DFT results

| formula | symmetry | case | method | remark | result | measured |
|---|---|---|---|---|---|---|
| cubic SnCsBr₃ | #221 | +1% isotropic strain within the (110) plane | r2SCAN meta-GGA | - | ρ_calc 4.048 g/cm³; mean nearest-neighbour distance 3.162 Å; shortest Cs nearest-neighbour distance 4.094 Å; longest center-to-vertex distance in the Cs coordination polyhedron 4.172 Å; ε_zz (z normal to the (110) plane) -0.892 % | - |
| barium iron cobalt arsenide BaFeCoAs₂ | #119 | -2% isotropic strain within the (001) plane | DFT (PBE) | - | volume per atom 19.5 Å³ per atom | - |
| BiSbTe₃ | #8 | - | PBE+D3(BJ) | - | volume per atom 31.8 Å³ per atom | - |
| WZ InP | - | - | DFT (PBE) | - | G_H 30.82 GPa; Hill Young's modulus E_H 78.83 GPa; elastic stiffness constant C11 104.0 GPa; elastic stiffness constant C12 42.23 GPa; elastic stiffness constant C13 30.78 GPa | InP (F-43m): shear modulus 34 GPa, Young's modulus 89 GPa |
| platinum nickel silicide PtNi₃Si₄ | #26 | +1.5% isotropic strain within the (001) plane | DFT (PBE) | - | DOS within ~0.4 eV of E_F 0.317 states/eV per atom; ⟨σ_∥⟩ (tension positive) 2.925 GPa | - |
| NiClI | - | 2D form | r2SCAN meta-GGA | doubtful | EA 5.37 eV | - |
| hafnium zirconium niobium selenide Hf₂ZrNbSe₈ | #164 | cell parameters taken from Hf₂ZrNbS₈ | PBE+D3(BJ) | - | DOS within ~0.4 eV of E_F 0.294 states/eV per atom | - |
| Mn2NiSSe2 | P3m1 | - | DFT-LDA | - | net spin moment 1.25 μB/atom | - |
| hafnium titanium nitride HfTiN₂ | #59 | -2% isotropic strain within the (001) plane | PET-MAD-S 1.6 (machine-learned potential) | - | E(ε) − E(0) 13.50 meV atom⁻¹; ⟨σ_∥⟩ (tension positive) -10.45 GPa | - |
| niobium vanadium nitride NbVN₂ | #156 | -0.5% isotropic strain within the (0001) plane | PET-OMAD-S (machine-learned potential) | - | E(ε) − E(0) 0.920 meV atom⁻¹; ⟨σ_∥⟩ (tension positive) -3.128 GPa | - |
| magnesium zinc oxide MgZn₂O₃ | #12 | +1.6% uniaxial strain parallel to [100] | DFT-LDA | - | volume per atom 9.5 Å³ per atom | - |
| PbCdSn2S4 | C2/m | -2.25% biaxial strain in the (100) plane, other dimensions held | DFT (PBEsol) | doubtful: the gap is so narrow that the bands may be crossed or inverted | computed electronic band gap 0.13 eV | - |
| L12 Ni3Pd | Pm-3m | no spin | DFT (PBEsol) | - | average electron speed at the Fermi level 1.693 10⁵ m/s; total energy minus that of the run with ferromagnetic starting moments 70.59 meV per Ni atom | - |
| AlIn₃Sb₂As₂ | #5 | (100) biaxial strain, ε_∥ = +1.6%, ε_⊥ = 0 | HSE06 hybrid DFT | - | computed electronic band gap 0.35 eV | - |
| barium lead ruthenium oxide BaPbRu₂O₆ | #121 | - | LAK | - | DOS within ~0.4 eV of E_F 0.280 states/eV per atom; degree of spin polarisation around E_F -71.97 %; highest spin moment of any atom 1.403 μ_B | - |
| niobium tungsten oxide Nb₃WO₈ | #10 | -2% isotropic strain within the (001) plane | DFT (PBE) | - | DOS within ~0.4 eV of E_F 0.424 states/eV per atom; E(ε) − E(0) 8.494 meV atom⁻¹; ⟨σ_∥⟩ (tension positive) -5.829 GPa | - |
| As₂RuFeO₆ | #160 | - | DFT (PBEsol) | doubtful | heat of formation -0.99 eV per atom | - |
| TiNbCrN3 | P-3m1 | P-3m1 order with 33% unlike pairs | r2SCAN meta-GGA | doubtful: it includes the strain energy of another functional's geometry | energy relative to the ordered P3m1 structure 10.17 meV atom⁻¹ | - |
| mercury zinc sulfide HgZn₃S₄ | #156 | - | PBEsol+D3(BJ) | - | computed electronic band gap 0.91 eV | - |
| zinc tin cadmium oxide ZnSn₂CdO₄ | #99 | - | DFT (PBEsol) | - | orientationally averaged effective hole mass (harmonic average) 0.499 m₀ | - |
| lutetium gallium scandium oxide Lu₂GaScO₆ | #187 | +4.5% uniaxial strain parallel to [1-100] | DFT-LDA | - | electron effective mass 0.89 m₀ | - |
| MnPtS2 | P-3m1 | - | DFT-LDA | not the ground state | DOS within ~0.4 eV of E_F 0.719 states/eV per atom; highest spin moment of any atom 2.238 μ_B | - |
| tin cadmium oxide Sn₇CdO₈ | #8 | - | rev-vdW-DF2 | - | average nearest-neighbor distance at the 2-coordinate Cd site 2.245 Å | - |
| BeS2 | Cccm | +4.5% biaxial strain in the (001) plane | PET-OMat-S (machine-learned potential) | - | volume per atom 22.3 Å³ per atom | - |
| cesium titanium fluoride Cs₂TiF₆ | #164 | -2.4% uniaxial strain parallel to [1-100] | r2SCAN meta-GGA | - | volume per atom 18.2 Å³ per atom | unstrained Cs2TiF6 (P-3m1): volume 18.59 Å³/atom (295 K, diffraction) |
| cadmium zinc sulfide CdZnS₂ | #166 | - | DFT (PBEsol) | - | volume per atom 17.6 Å³ per atom | - |
| Ru-Rh-Co compound RuRhCo₂ | #12 | - | DFT (PBE) | - | lattice parameter along the a axis 8.507 Å; unit-cell parameter b 2.623 Å; c 4.561 Å; ρ_calc 10.67 g/cm³; mean nearest-neighbour distance 2.575 Å; cell angle beta (conventional cell) 100.1 degrees | - |
| MgCdPb2O4 | Pm | - | HSE06@PBE | - | computed electronic band gap 2.91 eV | - |
| Ni-Pd compound NiPd | #187 | - | DFT (PBEsol) | - | computed electronic band gap 0.00 eV | - |
| PbCd4Se5 | Imm2 | -0.75% biaxial strain in the (010) plane | PET-OMAD-S (machine-learned potential) | - | E(ε) − E(0) 0.366 meV atom⁻¹; ⟨σ_∥⟩ (tension positive) -0.291 GPa | - |
| Cu2InAlO4 | P-3m1 | - | DFT (PBEsol) | - | polycrystalline transverse sound velocity 2.858 km s⁻¹; Θ_D (elastic) 421.0 K | - |
| defect chalcopyrite Ga₂CdS₄ | #82 | - | DFT (PBEsol) | without LO-TO splitting | ω_max(Γ) 359 cm^-1 | highest zone-centre phonon 367 cm⁻¹ (infrared reflectivity) |